Experimentally, Ag2CrO4 (Pnma) has a formation enthalpy of -731.5 kJ/mol (298 K, Barin's thermochemical tables). BLYP gives orthorhombic Ag2CrO4 (remark: it relaxed far from the starting structure) an energy of formation of -1.23 eV per atom. Experiment gives Al2O3 (R-3c) an electronic permittivity of 3.071 (sapphire, single crystal, extrapolated from visible refractive index, refractive index dispersion). DFT (PBEsol) predicts that alpha-Al2O3 in R-3c has an electronic permittivity of 3.28. As measured, GeSe (Pnma) has a refractive index of 4.25 (at 589 nm). DFT (r2SCAN) gives alpha-GeSe in Pnma (remark: of the electrons alone, at long wavelengths) a refractive index of 3.33 and a birefringence of 0.249. HSE06 with spin-orbit coupling predicts that LiSrBO3 in P21/c (on the r2SCAN structure) has a computed least direct gap of 6.49 eV. rev-vdW-DF2 predicts that spinel Yb2CdS4 (remark: in its own antiferromagnetic order) has a net moment of 0.00 μB per atom. When HgTe (zinc blende, F-43m) is measured, the highest zone-centre phonon is 116 cm⁻¹ (film, 1.5 K, resonant Raman scattering). B3LYP predicts that HgTe in F-43m (remark: without LO-TO splitting) has a top optical phonon of 90 cm⁻¹. When HoN (Fm-3m) is measured, a = 4.874 Å (NaCl type). r²SCAN+rVV10 gives B1 HoN a lattice constant a of 4.837 Å. When Ca4PrO(BO3)3 (Cm) is measured, the volume is 13.05 Å³/atom (296 K, diffraction). PBE0 gives Ca4PrO(BO3)3 in Cm a volume of 12.9 Å³ per atom. revPBE+D3 gives IrO2 in P42/mnm a net moment of 0.00 μB per atom. In the lab, LiYF4 (I41/a) shows a = 5.175, c = 10.74 Å (scheelite type). rev-vdW-DF2 predicts that YLF (LiYF4) has a lattice constant a of 5.185 Å and a lattice constant c of 10.765 Å. DFT-LDA gives Heusler Ru2MnGe (remark: in its own antiferromagnetic order) a net moment of 0.00 μB per atom. Measurements on RbCaF3 (Pm-3m) find a = 4.455 Å (cubic perovskite). DFT (PBE) gives RbCaF3 in Pm-3m a lattice constant a of 4.514 Å. HSE06+D3 gives IrSn2 in Fm-3m an energy of formation of -0.45 eV per atom. Experiment gives Tl2CdSnSe4 (I-42m) a band gap of 1.39 eV (optical). DD-RSH-CAM with spin-orbit coupling predicts that Tl2CdSnSe4 in I-42m (on the r2SCAN+rVV10 structure) has a computed least direct gap of 1.01 eV. In the lab, Ni2P (P-62m) shows a formation enthalpy of -44 kcal/mol (298 K). DFT (PBE) gives Fe2P-type Ni2P an energy of formation of -0.48 eV per atom. r²SCANh gives Tl3CuNb2Se12 in P21/c an energy of formation of -0.57 eV per atom.